DFT results

With DFT (PBEsol), we obtain for SnGe2S5 (P41212) (remark: with most of the surface rearranged) an area fraction of the dominant facet family in the Wulff shape of 90 %, a crystal elongation from the Wulff construction of 1 and a Wulff shape sphericity Ψ of 0.87.
Calculations on rhombohedral CsAg<sub>4</sub>Sb<sub>2</sub> (R-3m, No. 166) with r2SCAN+rVV10 yield an incompressibility of 43 GPa.
With DFT (r2SCAN), we obtain for tetragonal Na<sub>2</sub>MgAlGe<sub>2</sub> (P-4m2, No. 115) an atomic volume of 22.2 Å³ per atom.
With hybrid DFT (HSE06), we obtain for monoclinic KC<sub>3</sub>ON<sub>4</sub>H (C2/c, No. 15) a theoretical band gap of 3.79 eV.
Calculations on Ni5Zn3Ga2 (C2/m) with DFT (r2SCAN) yield a r²SCAN adsorption energy of H of -0.60 eV, a r²SCAN adsorption energy of CH<sub>3</sub> of 0.69 eV and a r²SCAN adsorption energy difference ΔE_H − ΔE_CH<sub>3</sub> of -1.29 eV.
Calculations on a (011)-oriented surface of orthorhombic YRh<sub>2</sub>B<sub>2</sub> (Fddd, No. 70) with DFT (r2SCAN) yield a work function of 3.12 eV.
With r2SCAN+rVV10, we obtain for monoclinic Y<sub>2</sub>Si<sub>2</sub>O<sub>7</sub> (P2/c, No. 13) a modulus of rigidity of 58 GPa and a Young's modulus (Y) of 152 GPa. Experiment gives Y2Si2O7 (C2/m) a shear modulus of 65 GPa and a Young's modulus of 170 GPa.
With DFT (r2SCAN), we obtain for triclinic AgIn<sub>7</sub>Ge<sub>7</sub>O<sub>24</sub>(SO<sub>4</sub>) (P1, No. 1) a ΔE<sub>f</sub> of -1.70 eV per atom.
Calculations on orthorhombic Th<sub>3</sub>Mn (Cmcm, No. 63) with DFT (r2SCAN) yield a ΔE<sub>f</sub> of 0.09 eV per atom.
Calculations on Al4SiC4 (I-42m) with HSE06 with spin-orbit coupling yield a minimum direct gap minus fundamental gap from HSE06 with spin-orbit coupling of 0.23 eV and an E<sub>g</sub>(HSE06) − E<sub>g</sub>(HSE06+SOC) of 0.00 eV.
Calculations on a (012)-oriented surface of triclinic Ca(HSO<sub>4</sub>)<sub>2</sub> (P-1, No. 2) with r2SCAN+rVV10 yield a γ<sub>surf</sub> of 0.29 J m⁻².
Calculations on a (102)-oriented surface of tetragonal ordered ZnSn<sub>0.5</sub>Si<sub>0.5</sub>As<sub>2</sub> (I-4, No. 82) with DFT (r2SCAN) yield a γ<sub>surf</sub> of 0.74 J m⁻².
Calculations on tetragonal Li<sub>2</sub>SrAl<sub>2</sub>O<sub>2</sub>N<sub>2</sub> (P4<sub>2</sub>/m, No. 84) with r2SCAN+U, at the ground state's structure yield a predicted Ce³⁺ 5d level position below the host CBM of 1.53 eV.
With DFT (r2SCAN), we obtain for a (0001)-oriented surface of trigonal In<sub>2</sub>Te (P-3m1, No. 164) (remark: on (0001), nearest to In) a r2SCAN energy of CO<sub>2</sub> fragments coadsorbed on neighboring sites of 0.68 eV.
Calculations on orthorhombic MnTi<sub>6</sub>SnO<sub>16</sub> (Cmm2, No. 35) with r2SCAN+U yield a ΔE<sub>f</sub> of -2.93 eV per atom.
With the study of adsorption in HSE06+D4 (starting from r2SCAN's structures), we obtain for the (0001) surface of MgZrO3 (R-3) a HSE06+D4 adsorption energy of fluorine of 1.94 eV.